We ran DFT (PBEsol) on Sr4ZnCdSi4O2S12 (space group #81) and found that its atomic volume is 22 Å^3/atom.
When Ru (space group #225) (under biaxial strain of +0.5% in the (111) plane) is calculated with DFT-LDA, the atomic volume is 13 Å^3/atom. Experimentally, unstrained Ru (P63/mmc) has a volume of 13.57 Å³/atom (diffraction).
When K2SrCd2Te4 (space group #12) is calculated with PET-OMat-S (machine-learned potential), the atomic volume is 38 Å^3/atom.
We ran r2SCAN meta-GGA on Ti2TaMoGeSi (space group #6) and found that its atomic volume is 15 Å^3/atom.
When CdScAlSe2Te2 (space group #5) is calculated with r2SCAN meta-GGA, the atomic volume is 32 Å^3/atom.
When γ-MgH2 (space group #60) ([010] axis strained uniaxially by -1.6%) is calculated with TM, the atomic volume is 9 Å^3/atom. As measured, unstrained MgH2 (P42/mnm) has a volume of 10.27 Å³/atom (diffraction).
When LuCu4Al8 (space group I4/mmm) is calculated with DFT (PBEsol), the atomic volume is 15 Å^3/atom.
When ZrGeSi4N8 (space group #82) is calculated with DFT (PBEsol), the atomic volume is 11 Å^3/atom.